DFT results

| crystal | space group | experiment | method | result |
|---|---|---|---|---|
| Mg5SiP2 | P21/c, No. 14 | - | r2SCAN+rVV10 | theoretical smallest direct band-gap energy E_g,dir 1.06 eV |
| BeGa2Te2 | P-4m2, No. 115 | - | r2SCAN+rVV10 | theoretical smallest direct band-gap energy E_g,dir 1.17 eV |
| In2HfO5 | P21/c, No. 14 | - | DFT-r2SCAN | theoretical smallest direct band-gap energy E_g,dir 2.94 eV |
| Ag2Nb2S5 | Pnma, No. 62 | - | DFT-r2SCAN | theoretical smallest direct band-gap energy E_g,dir 0.62 eV |
| Sb2SiSe7 | P21, No. 4 | - | DFT-r2SCAN | theoretical smallest direct band-gap energy E_g,dir 1.96 eV |
| LaBiZnO4 | Pca21, No. 29 | - | r2SCAN+rVV10 | theoretical smallest direct band-gap energy E_g,dir 0.54 eV |
| Os2HfSi | Fm-3m, No. 225 | - | DFT-HSE06 | theoretical smallest direct band-gap energy E_g,dir 1.12 eV |
| K3PtI | P-6m2, No. 187 | - | DFT-HSE06 | theoretical smallest direct band-gap energy E_g,dir 2.63 eV |
| SrCd2O3 | P-3m1 | - | DFT-HSE06 | theoretical smallest direct band-gap energy E_g,dir 2.26 eV |
| Mn2Fe2O7 | Fd-3m | - | DFT-HSE06 | theoretical smallest direct band-gap energy E_g,dir 2.27 eV |
| Li4IrO4 | I4/m | - | DFT-HSE06 | theoretical smallest direct band-gap energy E_g,dir 2.55 eV |
| NiHf(BO3)2 | R-3, No. 148 | - | r2SCAN+U | theoretical smallest direct band-gap energy E_g,dir 4.27 eV |
| CaB2O4 | P63, No. 173 | - | DFT-HSE06 | theoretical smallest direct band-gap energy E_g,dir 7.84 eV |
| Cs3Sb2Br9 | P-3m1, No. 164 | optical gap 2.3 eV (powder) | HSEsol | theoretical smallest direct band-gap energy E_g,dir 2.36 eV; theoretical density 4.35 g/cm^3; decomposition energy ΔE_d (compound minus competing phases) -30 meV per atom |
| cubic BaSnO3 | - | smallest direct gap 3.1 eV (cubic perovskite, single crystal, optical transmission) | DFT-r2SCAN | theoretical smallest direct band-gap energy E_g,dir 2.05 eV |
| Ba3Si2B6O16 | P-1, No. 2 | - | DFT-HSE06 | theoretical smallest direct band-gap energy E_g,dir 7.47 eV |